Compound	Symmetry	System	experimental value	Method	Result
Mn5Si3-type Zr₅Si₃	-	-	Debye temperature 434 K (calorimetric, low-temperature specific heat)	PBE+D3	longitudinal sound speed 6.55 km/s; transverse acoustic velocity 3.88 km/s; Debye temperature 482 K
7M-Ca₂Ta₂O₇	-	-	-	r2SCAN	lattice parameter a 12.717 Å; unit-cell parameter b 7.377 Å; c-axis length 42.514 Å; angle between the a and c axes 95.70 deg
URu₂Si₂	I4/mmm	-	-	r²SCAN+rVV10	E_form -0.81 eV/atom
pyrophanite (MnTiO₃)	R3̄	-	formation enthalpy -1358.5 kJ/mol (298 K)	HSE06	E_form -2.75 eV/atom
Mg4Nb2O9	P-3c1	-	volume 10.79 Å³/atom (diffraction)	r²SCAN+D4	atomic volume 10.7 Å3/atom
rock-salt SrS	Fm-3m	on the r2SCAN+rVV10 structure	band gap 4.3 eV (face-centred cubic)	r²SCAN0	theoretical band-gap energy 4.39 eV
LuSi	Cmcm	-	a = 4.15, c = 3.75 Å (on the paper's own axes)	rVV10	lattice parameter a 4.163 Å; unit-cell parameter b 10.287 Å; c-axis length 3.765 Å
RbOs2O6	Fd-3m	-	-	optB86b-vdW	spin moment of osmium 0.00 μB
CsCdAuS2	Cmme	-	volume 27.93 Å³/atom (diffraction)	BEEF-vdW	atomic volume 30.9 Å3/atom
InP	-	-	band gap 1.35 eV (300 K)	HSE06	theoretical band-gap energy 1.36 eV
Pd(IO3)2	Pbca	-	a = 5.839, b = 6.037, c = 15.071 Å (293 K, diffraction, on the paper's own axes)	HSE06	lattice parameter a 6.245 Å; unit-cell parameter b 6.398 Å; c-axis length 14.717 Å
beta-Ga₂O₃	C2/m	-	a = 4.982, c = 13.433 Å (298 K, on the paper's own axes)	r2SCAN	lattice parameter a 12.257 Å; unit-cell parameter b 3.039 Å; c-axis length 5.808 Å; angle between the a and c axes 103.80 deg